Computed values

compound	symmetry	system	theory	remark	result	lab value
HfS<sub>5</sub>	Cmcm	-	Meep, on r2SCAN	-	wire-grid extinction ratio at 365 nm 15.4 dB; wire-grid transmittance at 365 nm 65 %	-
spinel cadmium cobaltite	-	-	Boltzmann equation in r2SCAN	-	share of the lattice thermal conductivity that is tunnelling between modes at 300 K by the Boltzmann equation in r2SCAN 3.56 %; ratio of the best direction's lattice thermal conductivity to the worst's at 300 K by the Boltzmann equation in r2SCAN 1.00; lattice thermal conductivity in its worst direction at 300 K by the Boltzmann equation in r2SCAN 20.42 W/(m K); mean width of the phonons, as a share of their frequency, in r2SCAN at 300 K 0.6 %; mean lattice thermal conductivity in r2SCAN at 300 K 20.42 W/(m K)	-
Al<sub>7</sub>Mg<sub>6</sub>	R-3m	-	r2SCAN	-	plasma energy in r2SCAN 6.55 eV; resistivity at 300 K of a square wire 8 nm wide in r2SCAN 18.5 μΩ cm; phonon-limited resistivity at 77 K by Ziman's formula in r2SCAN 1.22 μΩ cm; Drude lifetime of the electrons at 300 K in r2SCAN 11.4 fs; rise of the phonon-limited resistivity with temperature at 300 K in r2SCAN 0.383 % per K; ratio of the highest to the lowest resistivity by direction in r2SCAN 1.83	-
PdAg	Pm-3m	-	Meep, on r2SCAN	-	contrast of the mask's dense lines 96.0 %; mask's difference in best focus between two pitches 12.8 nm	-
O<sub>6</sub>Si<sub>2</sub>Zr	C2/c	-	HSE06	-	calculated least direct gap 6.96 eV; calculated band gap with spin-orbit coupling 6.87 eV; density 3.49 g/cm³; energy above competing phases 48 meV/atom	-
BiSb<sub>3</sub>Te<sub>6</sub>	R3m	temperature: 600, bands: hse06, carriers: electrons, doping: 19	r2SCAN's bands fitted to HSE06's (with spin-orbit coupling)	-	band gap of the bands used, in HSE06 with spin-orbit coupling 0.07 eV	-
Ba2HfO4	I4/mmm	gap: HSE06, wavelength: 589, thickness: 500	r2SCAN	-	calculated Kane energy of the transition across the least direct gap 0.51 eV	-
MoO(PO4)	Cc	-	Boltzmann equation in r2SCAN+U	without scattering by spins	ratio of the best direction's lattice thermal conductivity to the worst's at 300 K by the Boltzmann equation in r2SCAN+U 2.21; lattice thermal conductivity in its worst direction at 300 K by the Boltzmann equation in r2SCAN+U 3.30 W/(m K); mean lattice thermal conductivity in r2SCAN+U at 300 K 5.11 W/(m K)	-
Ta6Co16Ge7	Fm-3m	-	r2SCAN	-	formation energy -0.2 eV per atom	-
FFeO<sub>3</sub>Se	P2<sub>1</sub>/c	-	r2SCAN+U	-	volume 13 Å³ per atom	volume 12.81 Å³/atom (293 K, diffraction)
Li<sub>2</sub>NiO<sub>3</sub>	C2/m	-	HSE06 with spin-orbit coupling where it matters, at 300 K	-	density-of-states mass of the holes in HSE06 8.40 mₑ	-
cadmium diarsenide	I4<sub>1</sub>22	-	r2SCAN+rVV10	-	lattice thermal conductivity along a at 300 K by the Boltzmann equation in r2SCAN 2.73 W/(m K); lattice thermal conductivity along b at 300 K by the Boltzmann equation in r2SCAN 2.73 W/(m K); lattice thermal conductivity along c at 300 K by the Boltzmann equation in r2SCAN 5.46 W/(m K); free path beyond which half of the heat is carried at 300 K by the Boltzmann equation in r2SCAN 63.3 nm; mean lattice thermal conductivity with one isotope of each element at 300 K by the Boltzmann equation in r2SCAN 3.67 W/(m K); share of the heat-carrying phonons' scattering that is by four-phonon collisions at 300 K by the Boltzmann equation in r2SCAN 11.5 %	-
Ni<sub>3</sub>Sr<sub>2</sub>	Cmce	-	isotropic Eliashberg theory in r2SCAN	-	superconducting temperature by isotropic Eliashberg theory in r2SCAN, with any correction for spin-orbit coupling 0.0 K	-
CaO<sub>6</sub>SnTi<sub>2</sub>	Pmn2<sub>1</sub>	-	r2SCAN	-	volume 12 Å³ per atom	-
AgCa<sub>2</sub>In	Pmma	-	r2SCAN	-	volume 27 Å³ per atom	-
hafnium carbodiimide	Pbcn	-	r2SCAN	-	formation energy -0.6 eV per atom	-